Formula & Symmetry & System & Theory & Remark & Result & experimental value \\
\hline
Cr3Co & - & (001) film, about 8 Å thick ({110} on the underlying cubic axes) & LDA & doubtful & electronic density of states near the Fermi level (within about 0.2 eV) 1.308 states/eV per atom; spin polarisation of the electronic states near the Fermi level 28.48 %; maximum site-projected spin moment 1.215 μ_B & - \\
LT-TiPtGe & - & W replacing Ti, substituted fraction x = 1/8 & RS-DDH & doubtful: the run may have ended in a false, metastable or unconverged electronic or spin state & calculated largest energy gap near the Fermi level 1.004 eV; calculated HOMO-LUMO energy gap ΔE$_{HL}$ 0.000 eV; total spin moment per cell 0.250 μ_B; maximum site-projected spin moment 0.224 μ_B & - \\
ZrNbGe$_{2}$Sb$_{2}$ & P4mm, no. 99 & - & rev-vdW-DF2 & - & electronic density of states near the Fermi level (within about 0.4 eV) 0.330 states/eV per atom & - \\
Ti5WZn2 & I4/mmm & (100) surface, 6.8 Å film & PBEsol & - & surface energy σ 2.11 J/m2 & - \\
ZnIn5Te8 & C2 & neutral In vacancy (site 2 of 4), 28-atom cell & r²SCAN & - & electronic density of states near the Fermi level (within about 0.4 eV) 0.285 states/eV per atom & - \\
Mg$_{2}$Al$_{2}$S$_{3}$Te$_{2}$ & P-3m1, no. 164 & - & HSE06+D3 & - & calculated bandgap 3.01 eV & - \\
CaC$_{4}$O$_{4}$ & I4$_{1}$/amd, no. 141 & (110) slab, 4.9-Å-thick slab & rVV10 & - & ionization potential 6.84 eV & - \\
CrAs$_{2}$ & Pnn2, no. 34 & - & PBEsol+DMFT & - & maximum long-time d-shell magnetic moment in the paramagnetic phase 2.637 μ_B; largest instantaneous d-electron local moment 3.011 μ_B & - \\
Ti$_{5}$Ta$_{2}$Pd & Fmm2, no. 42 & neutral vacant Ti site (site 1 of 3), 32 atoms per supercell & PBEsol & - & electronic density of states near the Fermi level (within about 0.4 eV) 1.381 states/eV per atom & - \\
Mg$_{8}$Ru$_{3}$RhIr$_{2}$Au$_{2}$ & Pm, no. 6 & - & mBEEF & doubtful: the average over energy may be far from the value at the Fermi level itself, and can even change the other way & electronic density of states near the Fermi level (within about 0.4 eV) 0.761 states/eV per atom & - \\
Sc$_{4}$BiTe$_{2}$Se & P2/m, no. 10 & - & rMS-RPBEl & - & electronic density of states near the Fermi level (within about 0.4 eV) 0.519 states/eV per atom & - \\
CaSnO$_{3}$ & R-3, no. 148 & Ga replacing Sn, 12.5% Ga-doped & revTPSS & - & total spin moment per cell 1 μ_B; maximum site-projected spin moment 0.099 μ_B & - \\
elpasolite Rb$_{2}$NaInF$_{6}$ & - & neutral Rb self-interstitial, 30 atoms per supercell & r²SCAN & - & largest host-atom relaxation distance 0.781 Å & - \\
Ti2AlN & R3m & V substituting for Ti (site 2 of 2), 1 in 14 & r²SCAN & - & electronic density of states near the Fermi level (within about 0.4 eV) 0.421 states/eV per atom & - \\
Sc$_{2}$SbSe & Pnma, no. 62 & - & HSE06 & doubtful: it includes the strain energy of another functional's geometry & E$_{f}$ -1.49 eV per atom & - \\
LiBiSe & P21/m & - & SOGGA & - & V/N 25.4 Å³/atom & - \\
Sn4PtS10 & C2/m & sheet, 1 layer & r2SCAN+D3(BJ) & - & harmonic mean of the directional hole effective masses 0.706 m₀ & - \\
NiAs-type AlP & P63/mmc & neutral Al-on-P antisite, 72-atom cell, P-rich & HSE06 & doubtful: it includes the strain energy of another functional's geometry & E$_{form}$ 3.32 eV & - \\
Ta$_{10}$Ge$_{5}$Si & F222, no. 22 & - & HSE06 & - & electronic density of states near the Fermi level (within about 0.4 eV) 0.304 states/eV per atom & - \\
CuAg$_{4}$Al$_{4}$ & I4/mmm, no. 139 & - & PET-OMat-S (machine-learned potential) & - & c$_{44}$ 26.73 GPa; Γ-point frequency of the computational cell's topmost phonon branch 266.4 cm-1; ΔE$_{mix}$ vs. I4/mmm Cu$_{5}$Al$_{4}$ and I4/mmm Ag$_{5}$Al$_{4}$ 35.77 meV atom⁻¹; Poisson's ratio (Voigt–Reuss–Hill average) 0.378; longitudinal acoustic velocity (polycrystalline average) 4.210 km s⁻¹; aggregate shear-wave velocity V$_{S}$ 1.868 km s⁻¹ & - \\
Ir$_{2}$Sn$_{3}$ & C2/c, no. 15 & (010) slab, 12.0-Å-thick slab & HSEsol & doubtful: it includes the strain energy of another functional's geometry & surface energy σ 1.24 J/m2 & - \\
TiVPd$_{4}$ & C2/m, no. 12 & - & PBEsol & doubtful: it relaxed to a cell whose proportions differ from the given one's by over 8% & V/N 14.3 Å³/atom & - \\
VFe14Ir & Cmmm & neutral V-on-Fe antisite (site 2 of 6), 32-atom cell, from the pure elements & vdW-DF2 & doubtful: it includes the strain energy of another functional's geometry & E$_{form}$ -0.39 eV & - \\
BaPtSn$_{3}$ & I4mm, no. 107 & neutral vacant Pt site, 25 atoms per supercell & HSE06 & - & electronic density of states near the Fermi level (within about 0.4 eV) 0.318 states/eV per atom & - \\
Co$_{4}$N & Pm-3m, no. 221 & - & r²SCAN & - & lattice constant a 3.704 Å & a = 3.738 Å \\
TaN & I4$_{1}$md, no. 109 & P replacing N, substituted fraction x = 1/18 & HSE06 & doubtful: it includes the strain energy of another functional's geometry & substitution energy 2.93 eV & - \\
ThNF & R-3m, no. 166 & (10-10) slab, 6.9-Å-thick slab & PBEsol & - & ionization potential 4.10 eV & - \\
NiAgCu$_{4}$Al$_{2}$ & R3m, no. 160 & - & PBEsol & - & compression modulus 152 GPa & - \\
Ca$_{3}$CrN$_{3}$ & Cmcm, no. 63 & (001) slab, 5.0-Å-thick slab & r2SCAN+rVV10 & - & ionization potential 3.33 eV & - \\
Mg$_{4}$Sn$_{3}$GeN$_{8}$ & P1, no. 1 & - & PBEsol & - & average electron effective mass 0.17 m₀ & - \\
RbAuBr$_{4}$ & P2$_{1}$/c, no. 14 & (001) slab, 4.4-Å-thick slab & sX-LDA & - & ionization potential 7.31 eV & - \\
SnGe$_{4}$Si$_{7}$ & Cm, no. 8 & Al replacing Ge (site 3 of 4), substituted fraction x = 1/12 & r²SCAN & - & lattice constant a 14.75 Å; cell length b 3.938 Å; unit cell dimension c 9.481 Å; ⟨d⟩ from the doped site to its 4 NNs 2.429 Å; change in cell volume per atom 0.374 % & - \\